{"formula": "boron nitride (BN)", "sg": "P-6m2", "case": "two-dimensional structure, N = 4 layers", "xc": "HSE06@PBE", "theoretical band gap [eV]": 5.68, "experiment": "BN (P-6m2): optical gap = 6.15 eV (nanostructure, 1 layer, 4 K, deep-UV reflectance contrast)"}
{"formula": "ruthenium aluminide (RuAl)", "case": "(110)-oriented film, thickness ≈ 11 Å, Si substituted for the outermost Al", "xc": "PBE", "mean distance to the nearest neighbour [Å]": 2.543, "height between the outermost atoms [Å]": 8.461, "distance from a replaced site to the nearest atom of the rest of the film [Å]": 2.465}
{"formula": "Pb2RuFeO6", "sg": "Fm-3m", "xc": "PBE", "remark": "not the ground state", "theoretical band gap [eV]": 0.00}
{"formula": "(0 0 1) HfSnO4 surface", "sg": "P2/c", "case": "film thickness 7.9 Å", "xc": "HSE06@PBE", "electron affinity [eV]": 3.45}
{"formula": "GeBi2Te4", "case": "neutral tellurium-site vacancy (V_Te) (next to 3 Bi) in a sheet, 28-atom host supercell", "xc": "HSE06@PBE", "remark": "doubtful", "ionization potential [eV]": 5.30}
{"formula": "W4Mo", "sg": "Fmmm", "xc": "r2SCAN", "density of states within about 0.2 eV of the Fermi level [states/eV per atom]": 0.419}
{"formula": "(10-10) RhCo surface", "sg": "P63/mmc", "case": "film thickness 9.1 Å", "xc": "WC", "work function [eV]": 4.79}
{"formula": "TiNbAlC", "sg": "P-3m1", "xc": "r2SCAN", "lattice constant a [Å]": 3.078, "lattice constant c [Å]": 13.86}
{"formula": "(1 0 0) tetragonal lanthanum dicarbide surface", "case": "film thickness 3.9 Å", "xc": "r²SCAN+D3(BJ)", "work function [eV]": 2.93}
{"formula": "(11-20) BAlAsBi surface", "sg": "R3m", "case": "film thickness 5.9 Å", "xc": "MS2", "theoretical smallest direct gap [eV]": 0.295}
{"formula": "Ge3Si3N8", "sg": "R3", "case": "neutral nitrogen-site vacancy (V_N) (next to 3 Si), 28-atom host supercell", "xc": "LDA", "theoretical widest gap near the Fermi level [eV]": 1.676, "theoretical gap between filled and empty levels [eV]": 0.000}
{"formula": "TiSiC2", "sg": "P3m1", "case": "P substituting for C (site 2 of 8), 1 in 24", "xc": "PBEsol", "lattice constant a [Å]": 3.217, "lattice constant c [Å]": 21.18, "mean distance from the doped site to its 4 nearest neighbours [Å]": 2.230, "change in volume per atom [%]": 2.139}